With revPBE, we obtain for Th3P4-type La3Te4 a volume of 33.2 Å³ per atom. In experiments on La3Te4 (I-43d), the volume is 31.79 Å³/atom (diffraction).
With PBE0, we obtain for orthorhombic BeSiN2 (space group #33) a calculated band gap of 7.25 eV.
With DFT (r2SCAN), we obtain for LiGdF4 (space group I41/a) a formation energy of -4.01 eV per atom.
With vdW-DF3-opt2, we obtain for colquiriite LiCaAlF6 a calculated least direct gap of 7.80 eV. Measurements on it find a band gap of 12.65 eV (Li2ZrF6 type).
Calculations on spherocobaltite (CoCO3) with DFT (r2SCAN) yield an elastic constant C33 of 164 GPa, an elastic constant C44 of 54.3 GPa and an elastic constant C66 of 73.1 GPa.
With r2SCAN0, we obtain for LiN3 (space group C2/m) a lattice constant a of 5.512 Å, a lattice constant b of 3.292 Å, a lattice constant c of 4.808 Å and a cell angle β of 104.86 degrees. When it is measured, a = 5.627, b = 3.319, c = 4.979 Å (on the paper's own axes).
With revTPSS, we obtain for L12 LaPd3 a lattice constant a of 4.158 Å. As measured, it has a = 4.233 Å (ordered Cu3Au type).
With vdW-DF2, we obtain for YBCO-124 (Ba2YCu4O8) a formation energy of -1.97 eV per atom.